[PET-OMat-S (machine-learned potential)] Al₆As₂PSb₃ [#25]: longitudinal speed of sound in a polycrystal = 5.222 km/s, transverse speed of sound in a polycrystal = 2.976 km/s, elastic Debye temperature = 331.7 K
[DFT-PBE] Li₂Ag₂SO [#71]: longitudinal speed of sound in a polycrystal = 3.656 km/s, transverse speed of sound in a polycrystal = 1.471 km/s, elastic Debye temperature = 190.4 K
[GFN1-xTB (tight binding)] zinc-blende GaN [F-43m]: longitudinal speed of sound in a polycrystal = 5.625 km/s, transverse speed of sound in a polycrystal = 3.180 km/s, elastic Debye temperature = 448.9 K [experiment: GaN (P63mc): longitudinal speed of sound = 7.799 km/s (single crystal, average of measured single-crystal elastic constants), transverse speed of sound = 4.444 km/s (single crystal, average of measured single-crystal elastic constants); GaN (wurtzite, P63mc): Debye temperature = 600 K]
[PET-OMAD-S+D3(BJ) (machine-learned potential)] InAlGaSbAs2 [C2]: longitudinal speed of sound in a polycrystal = 4.257 km/s, transverse speed of sound in a polycrystal = 2.228 km/s, elastic Debye temperature = 251.8 K
[DFT-PBE] CsKSe₃ [#36]: longitudinal speed of sound in a polycrystal = 2.310 km/s, transverse speed of sound in a polycrystal = 1.288 km/s, elastic Debye temperature = 128.9 K
[DFT-PBE] InN [#216] (remark: doubtful): longitudinal speed of sound in a polycrystal = 5.277 km/s, transverse speed of sound in a polycrystal = 2.695 km/s, elastic Debye temperature = 355.8 K [experiment: InN (P63mc): Debye temperature = 660 K (calorimetric, fit over narrow temperature range, heat capacity Debye fit)]
[DFT-r2SCAN] cubic perovskite BaTiO₃: longitudinal speed of sound in a polycrystal = 7.511 km/s, transverse speed of sound in a polycrystal = 4.447 km/s, elastic Debye temperature = 627.3 K [experiment: BaTiO3 (P4mm): longitudinal speed of sound = 5.65 km/s (density 5.5 g/cm3), transverse speed of sound = 3160 m/s (298 K, poled ceramic, constant D)]
[DFT (LDA)] zinc-blende GaP [#216]: longitudinal speed of sound in a polycrystal = 6.245 km/s, transverse speed of sound in a polycrystal = 3.648 km/s, elastic Debye temperature = 445.9 K [experiment: longitudinal speed of sound = 6.3 km/s, transverse speed of sound = 3.75 km/s, Debye temperature = 456 K (zincblende)]
[WC] Si7C [P-43m]: longitudinal speed of sound in a polycrystal = 8.992 km/s, transverse speed of sound in a polycrystal = 5.314 km/s, elastic Debye temperature = 676.3 K
[DFT-PBEsol] In₂Al₃As₅ [#44]: longitudinal speed of sound in a polycrystal = 4.907 km/s, transverse speed of sound in a polycrystal = 2.720 km/s, elastic Debye temperature = 309.0 K
[PET-OMat-S (machine-learned potential)] cubic AlSb: longitudinal speed of sound in a polycrystal = 4.611 km/s, transverse speed of sound in a polycrystal = 2.628 km/s, elastic Debye temperature = 279.1 K [experiment: longitudinal speed of sound = 4.91 km/s, transverse speed of sound = 2.84 km/s, Debye temperature = 292 K (referred to 0 K)]
[DFT-r2SCAN] Cu4Br3Cl [P-43m]: longitudinal speed of sound in a polycrystal = 3.610 km/s, transverse speed of sound in a polycrystal = 1.478 km/s, elastic Debye temperature = 178.5 K
[DFT-PBEsol] Al4BSb5 [Imm2]: longitudinal speed of sound in a polycrystal = 4.789 km/s, transverse speed of sound in a polycrystal = 2.706 km/s, elastic Debye temperature = 299.4 K
[DFT-PBEsol] CoAg [#194]: longitudinal speed of sound in a polycrystal = 4.796 km/s, transverse speed of sound in a polycrystal = 2.366 km/s, elastic Debye temperature = 330.3 K
[SevenNet-0 (machine-learned potential)] rock-salt SnS [#225]: longitudinal speed of sound in a polycrystal = 3.933 km/s, transverse speed of sound in a polycrystal = 1.925 km/s, elastic Debye temperature = 220.1 K [experiment: SnS (Pnma): longitudinal speed of sound = 3715 m/s (ultrasonic pulse echo), transverse speed of sound = 1701 m/s (ultrasonic pulse echo), Debye temperature = 198 K (from elastic constants, ultrasonic pulse echo)]
[DFT-PBEsol] RuRh₃Al₄ [#229]: longitudinal speed of sound in a polycrystal = 6.801 km/s, transverse speed of sound in a polycrystal = 3.866 km/s, elastic Debye temperature = 542.8 K